Cd₄SeTe₃ [P3m1], (0001) plane strained biaxially by -2% by DFT-PBE → volume 34.2 Å³/atom
Au₆CSi₂ [P-62m] by PET-OMat-S (machine-learned potential) → volume 17.4 Å³/atom
In₆Se₇ [P2₁/m], at a pressure of 3 GPa by DFT-PBEsol → volume 23.7 Å³/atom [measured: In6Se7 (P21) at ambient pressure: volume = 25.55 Å³/atom (diffraction)]
Ti₂InN [P6₃/mmc], [11-20] axis strained uniaxially by -0.75% by DFT-r2SCAN → volume 14.3 Å³/atom
NaLiNb2O6 [R3] by DFT-PBEsol → volume 11.3 Å³/atom
2H-tungsten(IV) selenide [P6₃/mmc] by GFN1-xTB (tight binding) → volume 18.9 Å³/atom [measured: volume = 20.15 Å³/atom (diffraction)]
Cs₃YBr₆ [Fm-3m], at a pressure of 6 GPa by DFT-PBEsol → volume 35.6 Å³/atom
Cd₂Sn₂S₃Te [Pmmm], at a pressure of 4 GPa by SevenNet-l3i5 (machine-learned potential) → volume 23.1 Å³/atom
In2SeS [R3m] by PET-OMat-S+D3(BJ) (machine-learned potential) → volume 27.7 Å³/atom
melilite-type Ba₂CoSi₂O₇, AFM, alternating (100) planes by DFT-PBEsol → volume 15.2 Å³/atom [measured: Ba2CoSi2O7 (P-421m): volume = 14.85 Å³/atom (293 K, diffraction)]
TaZrC₂ [R-3m] by DFT-PBE → volume 12.0 Å³/atom
VMoCo₂Si₂ [P-4m2] by SevenNet-l3i5 (machine-learned potential) → volume 13.8 Å³/atom
Ga₃NAs₂ [P3m1] by DFT-PBE → volume 19.6 Å³/atom
ZrNbAg₂ [Amm2] by DFT-PBE → volume 18.9 Å³/atom
PdPtTe₂ [Pmmm], [001] axis strained uniaxially by +3% by DFT-PBEsol → volume 26.4 Å³/atom
MnFePtNi₉ [Amm2], [100] axis strained uniaxially by +4.5% by PET-OMat-S (machine-learned potential) → volume 11.7 Å³/atom
ScGaO3 [P63cm] by DFT-r2SCAN → volume 10.9 Å³/atom
NaLi₃Ta₂Nb₂O₁₂ [Cm], (001) plane strained biaxially by +3% by CHGNet 0.3.0+D3(BJ) (machine-learned potential) → volume 15.4 Å³/atom
Au4InBi [P-6m2] by DFT-PBEsol → volume 20.1 Å³/atom
zinc-blende ScN [F-43m], at 4.5 GPa by DFT-PBE → volume 14.2 Å³/atom [measured: ScN (Fm-3m) at ambient pressure: volume = 11.46 Å³/atom (diffraction)]
PbSiCSn [P3m1] by rev-vdW-DF2 → volume 22.6 Å³/atom
SnSi₂Ge₃ [Imm2] by optB88-vdW → volume 24.5 Å³/atom
Ag₂In₃ [C2/m] by DFT-r2SCAN → volume 21.8 Å³/atom
Al₅InSb₆ [P31m], (0001) plane strained biaxially by -1% by DFT-PBE → volume 30.8 Å³/atom
Ni₄In₇Sb [R3m] by SevenNet-0 (machine-learned potential) → volume 20.0 Å³/atom
CdZnSeTe [R3m] by DFT-PBE → volume 29.6 Å³/atom
B₄NP₂As [Amm2] by AM05 → volume 10.6 Å³/atom
strontium lanthanum gallate [I4mm], (110) plane strained biaxially by -1.5% by vdW-DF-cx → volume 13.1 Å³/atom
Ba₂TiSnO₆ [Amm2], [100] axis strained uniaxially by +0.8% by DFT-PBEsol → volume 13.5 Å³/atom
NdGaGe [P-6m2] by MACE-MPA-0 (machine-learned potential) (remark: not the ground state) → volume 22.2 Å³/atom
BaCaGa4 [Pmmm] by MACE-MPA-0 (machine-learned potential) → volume 26.3 Å³/atom
GeSn₄S₂Te₃ [I4mm], at a pressure of 1 GPa by PET-OMAD-S (machine-learned potential) → volume 26.7 Å³/atom